Calculated properties

Formula	Symmetry	System	lab value	Method	Remark	Result
ordered Sb2Se0.5Te2.5	P1	+2% (100) biaxial strain	-	PET-OMat-S+D3(BJ) (machine-learned potential)	-	volume 31.7 Å³/atom
InGa5As5Sb	P3m1	biaxially strained by +2.4% in the (0001) plane, cell otherwise fixed	-	r2SCAN	-	energy relative to the unstrained cell 13.19 meV/atom; mean in-plane stress, positive in tension 3.438 GPa
HfZrCN	Cm	-1.6% uniaxial strain along [100]	-	LDA	-	density of states within about 0.4 eV of the Fermi level 0.230 states/eV per atom; energy relative to the unstrained cell 4.311 meV/atom; uniaxial stress, positive in tension -7.010 GPa
zinc-blende SiC	-	-	shear modulus 168.3 GPa (β, cubic), Young's modulus 400 GPa (β, ceramic), C11 390 GPa (cubic), C12 142 GPa (cubic), C44 256 GPa (zinc blende (3C, beta), quoted earlier experiment)	PBEsol	-	shear modulus (Hill average) 185.3 GPa; Young's modulus (Hill average) 434.6 GPa; elastic constant C11 388.0 GPa; elastic constant C12 137.7 GPa; elastic constant C44 241.1 GPa
ordered CdSe0.5S0.5	Pmn2_1	+1.5% (001) biaxial strain	-	revPBE	-	electron effective mass 0.09 m_e
Ti2TaNbN4	P2/m	at 4 GPa	-	PBE	-	lattice constant a 5.277 Å; lattice constant b 3.040 Å; lattice constant c 5.316 Å; density 8.781 g/cm³; mean distance to the nearest neighbour 2.138 Å; shortest distance from Nb to its first shell of neighbours 2.201 Å
FePtPdNi	R3m	+1% (10-10) biaxial strain	-	PET-OMat-S (machine-learned potential)	-	volume 13.8 Å³/atom
LiScN2I2	P2_1/c	-	-	PET-MAD-S 1.6 (machine-learned potential)	-	volume 28.4 Å³/atom
trippkeite CuAs2O4	-	-	volume 14.65 Å³/atom (diffraction)	CHGNet 0.3.0 (machine-learned potential)	-	volume 16.2 Å³/atom
ordered PtGe0.4Si0.6	C2/m	-	-	PBE	-	density of states within about 0.2 eV of the Fermi level 0.354 states/eV per atom
AuHO2	-	isolated sheet, uniaxial strain of +1.5% parallel to the shortest primitive vector, no Poisson relaxation	-	PET-OMat-S+D3(BJ) (machine-learned potential)	-	energy relative to the unstrained cell 2.068 meV/atom; uniaxial stress, positive in tension 1.314 N/m
cubic WO3	-	biaxially strained by -3% in the (110) plane, cell otherwise fixed	unstrained WO3 (P21/c): band gap 2.8 eV (approximate)	PBEsol	-	calculated band gap 0.43 eV
GeVCSn	P3m1	-	-	PBEsol	-	density of states within about 0.2 eV of the Fermi level 0.623 states/eV per atom; spin polarisation near the Fermi level 23.86 %; largest spin moment on one atom 2.179 μB
K3W4O12	Im-3m	at 4 GPa	-	PBEsol	-	lattice constant a 7.729 Å; density 7.515 g/cm³; mean distance to the nearest neighbour 2.057 Å; shortest distance from O to its first shell of neighbours 1.932 Å; longest distance from O to its first shell of neighbours 1.932 Å; change in volume -1.679 %
GeSi2O6	C222	at p = 3 GPa	-	HSE06	-	calculated band gap 6.67 eV
YScAl2N4	Pmm2	-4.5% [100] uniaxial strain	-	PBEsol	-	volume 10.4 Å³/atom
ordered In0.8Al0.2As	R3m	-	-	PBEsol	-	formation energy -0.22 eV/atom
FeB-type TiSi	Pnma	-1% [010] uniaxial strain	-	PBEsol	without LO-TO splitting	highest zone-center phonon 471 cm-1
ordered CuIn0.5Al0.5O2	P-6m2	at p = 6 GPa	-	PBEsol	doubtful: the differences between the cells may be largely numerical noise or rounding	electron effective mass 0.66 m_e
ordered TlGaSe0.5Te1.5	Fmm2	-	-	PET-OMat-S (machine-learned potential)	-	volume 31.4 Å³/atom
α-Li2O	-	-	-	PBE	-	lowest optical phonon at the zone centre (negative if imaginary) 427.3 cm⁻¹
Sr2HfRuO6	P4/mbm	-2% (001) biaxial strain	-	r2SCAN	-	strain normal to the (001) plane 1.195 %
ordered Ba0.5Sr0.5TiO3	Pm	-	Ba0.5Sr0.5TiO3 (alloy, Pm-3m): band gap 3.46 eV (film, optical absorption edge)	HSE06	-	calculated band gap 3.41 eV
BaNiCu9P4	C2/m	-	-	PBE	-	volume 14.4 Å³/atom
CoI2	R-3m	-	-	rev-vdW-DF2	-	density of states within about 0.2 eV of the Fermi level 0.749 states/eV per atom; mean Fermi velocity 2.790 10⁵ m/s; spin polarisation near the Fermi level 96.36 %; largest spin moment on one atom 0.915 μB
ordered Hf0.5Ti0.5O2	I-4m2	-0.75% (001) biaxial strain	-	PET-MAD-S 1.6 (machine-learned potential)	-	volume 12.6 Å³/atom
AuPdSn2	P-3m1	-	-	PBEsol	-	density of states within about 0.2 eV of the Fermi level 0.336 states/eV per atom; mean Fermi velocity 10.14 10⁵ m/s
LaAgOTe	P3m1	-	-	HSE06	-	calculated band gap 0.39 eV
Na2Zn2O3	P43212	-1% biaxial strain in the (100) plane	-	r2SCAN	-	electron effective mass 0.30 m_e
IrPt	R-3m	-	-	r2SCAN+rVV10	-	volume 14.7 Å³/atom
α-GaN	-	-1.5% [0001] uniaxial strain	unstrained GaN (P63mc): volume 11.52 Å³/atom (diffraction)	PBE+D3(BJ)	-	volume 11.4 Å³/atom
Ag10Cu2Sn3Sb	Pm	-	-	r2SCAN	-	formation energy 0.06 eV/atom